First-principles data

Within DFT-r2SCAN, LuOsGe (space group P-62m, no. 189) is found to have a calculated density of 14.05 g/cc, a decomposition energy ΔEd (compound minus competing phases) of -9 meV/atom, a cohesive energy per atom of 6.07 eV per atom and a D(EF) of 0.25 per eV per atom.

Within DFT-PBE, LiBaGe2 (space group Pnma, no. 62) is found to have a calculated density of 4.64 g/cc, a decomposition energy ΔEd (compound minus competing phases) of -27 meV/atom, a cohesive energy per atom of 3.29 eV per atom and a D(EF) of 0.28 per eV per atom.

Within DFT-HSE06, Ba2SbBr (space group R-3m, no. 166) is found to have a calculated E_gap of 1.46 eV.

HfP2S6 (space group R3, no. 146) was studied in G₀W₀@r2SCAN, where its calculated Eg^G₀W₀ equals 3.19 eV.

Ge grown at 780 °C and doped with Ga to 10^20.15 cm⁻³ was studied in HSE (25% exact exchange in Si, 33% in Ge) defect energies in mass action (remark: an upper limit), where its base-10 logarithm of the compensating charge per cubic centimeter equals 12.

Within VASP (LAK), Al3InAs4 on +1%-strained Ge7Sn (anion first) (remark: positive if it keeps its carrier in the second material) is found to have a VB offset of 0.812 eV and a CB offset of 1.22 eV.

Within DFT-HSE06, Ca2O(OH)2 (space group P-3m1, no. 164) is found to have a calculated direct gap Eg^dir of 5.65 eV.

BaNiRuP2 (space group P4/nmm, no. 129) was studied in r2SCAN+rVV10, where its net magnetization equals 0.00 μB per atom.

Ra2CuO2I (space group R-3m, no. 166) was studied in r2SCAN+rVV10, where its volume per atom equals 29.6 A^3/atom.

Within DFT-HSE06, BaGeTeO6 (space group P312, no. 149) is found to have a calculated direct gap Eg^dir of 5.25 eV.

Within DFT-r2SCAN, MgNiSi (space group P4/nmm) is found to have a net magnetization of 0.00 μB per atom.

Re2Pd2Ag (space group P-3m1, no. 164) was studied in BEEF-vdW, where its volume per atom equals 15.8 A^3/atom.

Si: silicon with 1 N and 2 Si added, structure fbabe3 was studied in our DFT code (PBEsol), where its E − E_start equals -0.50 eV.

the CsBaAs (0 0 1) surface (space group P4/nmm, no. 129) was studied in r2SCAN+rVV10, where its E_vac − E_VBM equals 2.04 eV.

the KPt2P (0 0 1) surface (space group P4/nmm, no. 129) (same orientation, cut at a different position) was studied in DFT-r2SCAN, where its surface energy per unit area equals 0.49 J m⁻².

Within DFT-r2SCAN, LiAlGeO4 (space group Imma, no. 74) is found to have a bulk modulus of 185 GPa.

Within r2SCAN+rVV10, MnIBr (space group P2/m, no. 10) is found to have a volume per atom of 30.1 A^3/atom.

the ThZnPN (0001) surface (space group R-3m, no. 166) was studied in DD-RSH-CAM, with the vacuum from r2SCAN+rVV10, where its ionisation energy (DD-RSH-CAM) equals 5.01 eV and its electron affinity χ calculated with DD-RSH-CAM equals 3.07 eV.

the half-Heusler LuPdBi (1 0 0) surface was studied in r2SCAN+rVV10, where its surface energy per unit area equals 1.28 J m⁻².

Within r2SCAN+rVV10, Ti2TaNb (space group Immm) is found to have a max. atomic moment of 0.75 Bohr magnetons, a net magnetization of 0.35 T, an absolute spin polarisation at the Fermi level of 23 % and a FM stabilisation energy against the most favourable competing order of 4 meV per magnetic atom.

V2O3(SeO4)2 (space group C2/c) was studied in an optimally tuned hybrid with spin-orbit coupling, where its calculated E_gap equals 4.68 eV.

SrPdP (space group P2_1/c, no. 14) was studied in DFT-r2SCAN, where its calculated direct gap Eg^dir equals 0.50 eV.

Within DFT-r2SCAN, antiperovskite Mn3RhN (space group Pm-3m, no. 221) is found to have a calculated E_gap of 0.00 eV.

Within RPBE, Rh3Ni on Rh(111) with an applied strain of −1% is found to have a centre of gravity of the d band of -1.76 eV and a min. ΔEex with the 2nd layer of 0.03 eV.

Within DFT-r2SCAN, LaTeCl (space group Pnma, no. 62) is found to have a calculated direct gap Eg^dir of 1.24 eV.

Within our DFT code (PBEsol), InSe: monolayer InSe with 3 O and 1 Se added, structure a10cf1 is found to have an E − E_start of -5.71 eV.

a solid solution of 10 mol% ZnS in ZnSe, N-doped at a level of 10^16 cm⁻³, after growth at 1000 °C with anion share 0.4 was studied in HSE (33% exact exchange) defect energies in mass action, where its common logarithm of the number of holes per cubic centimeter equals 15.98 and its base-10 logarithm of the compensating charge per cubic centimeter equals 13.66.

Within DFT-r2SCAN, L12 La3In (space group Pm-3m, no. 221) is found to have a volume per atom of 32.8 A^3/atom. As measured, La3In (Pm-3m) has a volume of 32.88 Å³/atom (diffraction).

Bi2MoO6 (space group Fmm2, no. 42) was studied in r2SCAN+U, where its net magnetization equals 0.00 μB per atom.

Within learned potential, on a structure that it relaxed and DFT didn't, the Ni4Sb (1 2 1) surface (space group I4/m, no. 87) is found to have a C adsorption energy from a machine-learned potential (structure relaxed with the same potential) of 2.16 eV, an O adsorption energy from a machine-learned potential (structure relaxed with the same potential) of 0.25 eV and a MLIP adsorption energy difference (C minus O) at MLIP-optimized geometries of 1.91 eV.

Within r2SCAN+U, MgNiO3 (space group R-3, no. 148) is found to have a formation energy of -1.66 eV per atom.

Within DFT-r2SCAN, HoThAl4 (space group I-4m2, no. 119) is found to have a calculated density of 6.08 g/cc and a D(EF) of 0.307 per eV per atom.